First-principles data

We ran PET-MAD-S 1.6 (machine-learned potential) on ordered CdS$_{0.2}$Se$_{0.4}$Te$_{0.4}$ [R3m] (remark: without LO-TO splitting) and found that its maximum zone-center phonon frequency (no LO-TO splitting) is 270 cm⁻¹. We ran PBE on HfNbCN [P4/mmm] (remark: without LO-TO splitting) and found that its maximum zone-center phonon frequency (no LO-TO splitting) is 587 cm⁻¹. We ran MACE-MPA-0 (machine-learned potential) on CoNiGeSi [P2$_1$] (remark: without LO-TO splitting) and found that its maximum zone-center phonon frequency (no LO-TO splitting) is 364 cm⁻¹. When BiSbSe2Te [C2/m] is calculated with MACE-MPA-0+D3(BJ) (machine-learned potential) (remark: without LO-TO splitting), the maximum zone-center phonon frequency (no LO-TO splitting) is 190 cm⁻¹. In the lab, BiSbSe2Te (alloy, R-3m) shows a highest zone-centre phonon of 186.6 cm⁻¹ (5 K, Raman). When CoAg2Cu [C2/m] is calculated with SevenNet-0 (machine-learned potential) (remark: without LO-TO splitting), the maximum zone-center phonon frequency (no LO-TO splitting) is 209 cm⁻¹. When AgCuO4 [Imma] is calculated with SevenNet-l3i5 (machine-learned potential) (remark: doubtful: it relaxed to a cell whose proportions differ from the given one's by over 8%; without LO-TO splitting), the maximum zone-center phonon frequency (no LO-TO splitting) is 574 cm⁻¹. We ran PBE+D3(BJ) on ordered Hf$_{0.5}$Ti$_{0.5}$NCl [P2$_1$/m] (remark: without LO-TO splitting) and found that its maximum zone-center phonon frequency (no LO-TO splitting) is 783 cm⁻¹. We ran PBEsol on In4P2AsSb [Cm] (remark: without LO-TO splitting) and found that its maximum zone-center phonon frequency (no LO-TO splitting) is 303 cm⁻¹. When CoCu [P63/mmc] is calculated with SevenNet-0 (machine-learned potential) (remark: without LO-TO splitting), the maximum zone-center phonon frequency (no LO-TO splitting) is 250 cm⁻¹. When Co2AgCu4 [C2/m] is calculated with PET-OMat-S (machine-learned potential) (remark: without LO-TO splitting), the maximum zone-center phonon frequency (no LO-TO splitting) is 250 cm⁻¹. When Ni$_5$Ag$_2$ [C2/m] is calculated with PET-OMat-S (machine-learned potential) (remark: without LO-TO splitting), the maximum zone-center phonon frequency (no LO-TO splitting) is 259 cm⁻¹. When ordered Hf0.5Ti0.5AsBr [Pm] is calculated with PBE+D3(BJ) (remark: without LO-TO splitting), the maximum zone-center phonon frequency (no LO-TO splitting) is 292 cm⁻¹. When ordered Ba$_{0.5}$Sr$_{0.5}$Ga$_{1.5}$Al$_{0.5}$ [P3m1] is calculated with PET-OMAD-S (machine-learned potential) (remark: without LO-TO splitting), the maximum zone-center phonon frequency (no LO-TO splitting) is 286 cm⁻¹. When InAl4Sb5 [Imm2] is calculated with PBE (remark: without LO-TO splitting), the maximum zone-center phonon frequency (no LO-TO splitting) is 307 cm⁻¹. We ran SevenNet-0 (machine-learned potential) on MoCoSi [F$\bar{4}$3m] (remark: without LO-TO splitting) and found that its maximum zone-center phonon frequency (no LO-TO splitting) is 292 cm⁻¹. We ran PET-MAD-S 1.6 (machine-learned potential) on PbCdSeTe [R3m] (remark: without LO-TO splitting) and found that its maximum zone-center phonon frequency (no LO-TO splitting) is 135 cm⁻¹. We ran PET-MAD-S 1.6 (machine-learned potential) on AuCuSnBi [P3m1] (remark: without LO-TO splitting) and found that its maximum zone-center phonon frequency (no LO-TO splitting) is 184 cm⁻¹. We ran PBE on ordered Sc$_{0.5}$In$_{0.5}$N [R$\bar{3}$m] (remark: without LO-TO splitting) and found that its maximum zone-center phonon frequency (no LO-TO splitting) is 593 cm⁻¹. When KMnS$_2$ [C2/c] is calculated with PBE (remark: without LO-TO splitting), the maximum zone-center phonon frequency (no LO-TO splitting) is 455 cm⁻¹. When ordered Co$_2$Hf$_{0.5}$Zr$_{0.5}$Si$_2$ [C2/m] is calculated with PET-OMat-S (machine-learned potential) (remark: without LO-TO splitting), the maximum zone-center phonon frequency (no LO-TO splitting) is 498 cm⁻¹. We ran EAM (force field) on TiAgAl$_2$ [P4/mmm] (remark: doubtful: it relaxed to a cell whose proportions differ from the given one's by over 8%; without LO-TO splitting) and found that its maximum zone-center phonon frequency (no LO-TO splitting) is 274 cm⁻¹. We ran MACE-MPA-0 (machine-learned potential) on LaLuO$_3$ [P2$_1$/m] (remark: without LO-TO splitting) and found that its maximum zone-center phonon frequency (no LO-TO splitting) is 529 cm⁻¹. We ran PET-OMat-S (machine-learned potential) on ordered Hf$_{0.5}$Zr$_{0.5}$Si [P2$_1$/m] (remark: without LO-TO splitting) and found that its maximum zone-center phonon frequency (no LO-TO splitting) is 389 cm⁻¹. When ZrTi$_2$NbN$_4$ [R3m] is calculated with MACE-MPA-0 (machine-learned potential) (remark: without LO-TO splitting), the maximum zone-center phonon frequency (no LO-TO splitting) is 539 cm⁻¹. We ran PBE+D3(BJ) on PtS$_2$ [P$\bar{3}$m1] (remark: without LO-TO splitting) and found that its maximum zone-center phonon frequency (no LO-TO splitting) is 331 cm⁻¹. When PtS2 (P-3m1) is measured, the highest zone-centre phonon is 343 cm⁻¹ (film, Raman). We ran PET-MAD-S 1.6 (machine-learned potential) on Hf$_3$C$_2$N [I4/mmm] (remark: without LO-TO splitting) and found that its maximum zone-center phonon frequency (no LO-TO splitting) is 599 cm⁻¹. When Ti3CN2 [P-3m1] is calculated with SevenNet-0 (machine-learned potential) (remark: without LO-TO splitting), the maximum zone-center phonon frequency (no LO-TO splitting) is 628 cm⁻¹. We ran PET-OMat-S (machine-learned potential) on Zr$_2$RuFeSe$_2$ [R3m] (remark: without LO-TO splitting) and found that its maximum zone-center phonon frequency (no LO-TO splitting) is 256 cm⁻¹. We ran PBE on ordered Ta$_{0.5}$Nb$_{0.5}$P$_2$ [Cm] (remark: without LO-TO splitting) and found that its maximum zone-center phonon frequency (no LO-TO splitting) is 435 cm⁻¹. When LiInO$_2$ [R$\bar{3}$m] is calculated with MACE-MPA-0 (machine-learned potential) (remark: without LO-TO splitting), the maximum zone-center phonon frequency (no LO-TO splitting) is 474 cm⁻¹. When ordered CuIn$_{0.5}$Al$_{0.5}$O$_2$ [C2/m] is calculated with SevenNet-l3i5+D3(BJ) (machine-learned potential) (remark: without LO-TO splitting), the maximum zone-center phonon frequency (no LO-TO splitting) is 718 cm⁻¹. When ordered InP$_{0.5}$Sb$_{0.5}$ [R3m] is calculated with MACE-MPA-0 (machine-learned potential) (remark: without LO-TO splitting), the maximum zone-center phonon frequency (no LO-TO splitting) is 277 cm⁻¹.